DFT results

Al$_{5}$P$_{2}$As$_{3}$ (#44) by r2SCAN (remark: doubtful) => conduction-band effective mass 0.33 mₑ
K2RbScI6 (R3) by r2SCAN => lowest zone-centre optic mode frequency (negative when imaginary) 29.24 1/cm
MgMnSr$_{2}$O$_{2}$Se$_{2}$ (#8) by PET-OMat-S (machine-learned potential) => volume 22 Å3/atom
NiRh$_{2}$Ge (#123) by r2SCAN => mass density 10.81 g/cm³, average nearest-neighbour interatomic distance 2.585 Å, unit cell dimension a 3.915 Å, lattice parameter c 3.377 Å, Ni-site bond length averaged over the 8 nearest neighbours 2.585 Å
wolframite-type NbScO$_{4}$ (#13) by HSE06 => theoretical minimum vertical band gap 5.168 eV; vs measured: band gap 4.8 eV (monoclinic wolframite-type, powder, UV-vis diffuse reflectance)
In2AuBi3 (Cm) by r2SCAN => bulk elastic modulus 51 GPa
Rh$_{4}$Ti (#139) by HSE06 => electronic DOS in a window of about ±0.2 eV centered on the Fermi energy 0.733 states/eV per atom
Y$_{2}$TeS (#160) by r2SCAN => formation energy from the elements -2.0 eV/atom
Gd3GaC (Pm-3m) by PBEsol+U => net spin moment 4.3 μB per atom
Sn$_{3}$PdLa$_{2}$ (#8) by vdW-DF3-opt1 => electronic DOS in a window of about ±0.2 eV centered on the Fermi energy 0.622 states/eV per atom
SnC (#136) by rSCAN => volume 17 Å3/atom
ScAlN2 (Pmmn), +3% uniaxial strain along [100], other dimensions held by BLYP => theoretical energy band gap 1.1 eV
Sr$_{2}$SF$_{2}$ (#164) by PET-MAD-S 1.6+D3(BJ) (machine-learned potential) => volume 21 Å3/atom
SiTeH$_{2}$ (#8) by r²SCAN+rVV10 (remark: doubtful: it relaxed to a cell whose proportions differ from the given one's by over 8%; without LO-TO splitting) => highest Γ-point phonon frequency 4359 1/cm
Al$_{2}$RhV$_{5}$ (#115) by PBEsol (remark: without LO-TO splitting) => highest Γ-point phonon frequency 391 1/cm
Zn$_{2}$Cu$_{3}$Y (#65) by PET-MAD-S 1.6 (machine-learned potential) (remark: without LO-TO splitting) => highest Γ-point phonon frequency 258 1/cm
Hf$_{6}$C$_{2}$O (#162) by MACE-MPA-0 (machine-learned potential) => C$_{44}$ 70.77 GPa, highest Γ-point phonon frequency of the simulation cell 482.1 1/cm, VRH Poisson's ratio 0.293, isotropic aggregate V$_{P}$ 4.633 km/s, transverse acoustic velocity v$_{T}$ in polycrystalline form 2.505 km/s, Debye temperature derived from elastic moduli 330.8 K
TaW$_{3}$ (#40) by rMS-RPBEl (remark: doubtful) => electronic DOS in a window of about ±0.2 eV centered on the Fermi energy 0.660 states/eV per atom
SrO$_{2}$ (#71) by MACE-MPA-0 (machine-learned potential) => volume 16 Å3/atom; vs measured: SrO2 (I4/mmm): volume 13.76 Å³/atom (diffraction)
HfS$_{2}$ (#227) by HSE06 => theoretical minimum vertical band gap 1.402 eV
BiLu$_{2}$SbO$_{6}$ (#146), (0001) in-plane biaxial strain of -1% by PBEsol => static relative permittivity 18
ZnAg$_{2}$Au (#123), at the lattice parameters of AuCu$_{2}$Zn by HSE06 => theoretical energy band gap 0.0 eV
MnCaBr$_{6}$ (#5) by evGW0@r²SCAN => theoretical energy band gap 2.5 eV
CdIn2SiO6 (R3) by DD-r²SCANH => theoretical minimum vertical band gap 4.288 eV